DFT results

compound; symmetry; system; experimental value; functional; result
Mo3S2Se4; #8; biaxial ε_∥ = +1.5%, (001) plane; -; HSE06+D3(BJ); calculated smallest direct gap 1.929 eV
C4H6N6O3; #15; +2.4% biaxial strain in (001), no Poisson relaxation; -; HSE06+D3; calculated smallest direct gap 3.591 eV
C2H8N6NiS2; #14; 4 GPa; -; MGGAC; calculated smallest direct gap 2.106 eV
HgZnCdMgTe4; #25; -; -; AM05; calculated smallest direct gap 0.642 eV
C4H6Se; #15; -; -; DD-RSH-CAM; calculated smallest direct gap 4.260 eV
Al2S3 (aluminium sulphide); #33; -; Al2S3 (P61): band gap 4.1 eV; DD-r2SCANH; "calculated smallest direct gap 3.258 eV; median energy of the optical transitions 7.849 eV"
Mg2C3 (magnesium sesquicarbide); #58; -; -; r2SCANh; calculated smallest direct gap 3.577 eV
PbFBr; #129; -; -; DD-r2SCANH; calculated smallest direct gap 4.188 eV
Sn2Hf3O10; #166; in the Hf3Ti2O10 lattice; -; DFT (PBEsol); calculated smallest direct gap 3.051 eV
HfGa2MgN4; #10; in the MgSc2HfN4 lattice; -; HSE06 hybrid DFT; "calculated smallest direct gap 2.647 eV; median energy of the optical transitions 6.869 eV"
Zn3Hg2Te5; #119; biaxial ε_∥ = +1.5%, (001) plane; -; r2SCAN meta-GGA; calculated smallest direct gap 0.590 eV
InAl2B2Sb4P; Imm2; on the lattice of InAl2B2Sb4As; -; LAK; calculated smallest direct gap 1.082 eV
InGeTe3; #148; biaxial ε_∥ = -4.5%, (0001) plane; -; r2SCAN+D3(BJ); calculated smallest direct gap 0.339 eV
WNa4O5; #79; -; -; MGGAC; calculated smallest direct gap 4.331 eV
brannerite-type zinc metavanadate; -; biaxial ε_∥ = -1.5%, (010) plane; unstrained ZnV2O6 (C2/m): smallest direct gap 2.6 eV (powder, diffuse reflectance); r2SCAN0; calculated smallest direct gap 4.595 eV
Ti2CaSrN4; #99; -; -; HSE06 hybrid DFT; calculated smallest direct gap 1.969 eV
PdZrHfS6; #1; +2% biaxial strain in (010), no Poisson relaxation; -; WC; calculated smallest direct gap 0.934 eV
Ga4TeSeS2; -; two-dimensional (2D) nanosheet, uniaxially strained by -0.75% along a shortest lattice vector; -; HSE06+D3(BJ); calculated smallest direct gap 2.387 eV
SnSiN2; #46; -; -; B1WC; calculated smallest direct gap 2.446 eV
KHBr2; #140; -; -; DFT-LDA; calculated smallest direct gap 4.070 eV
Sc4C3; I-43d; +1.5% biaxial strain in the (001) plane, other dimensions held; -; HSE06 hybrid DFT; "calculated smallest direct gap 1.105 eV; energy relative to the unstrained cell 4.989 meV/atom; mean in-plane stress, positive in tension 3.902 GPa"
Sn2PbBaO6; #25; -4.5% biaxial strain in (010), no Poisson relaxation; -; TPSS; calculated smallest direct gap 3.214 eV
ZnPb3Te4; #166; -; -; HSE06 hybrid DFT; calculated smallest direct gap 0.974 eV
C3H12InN; #160; -; -; CAM-B3LYP; calculated smallest direct gap 8.835 eV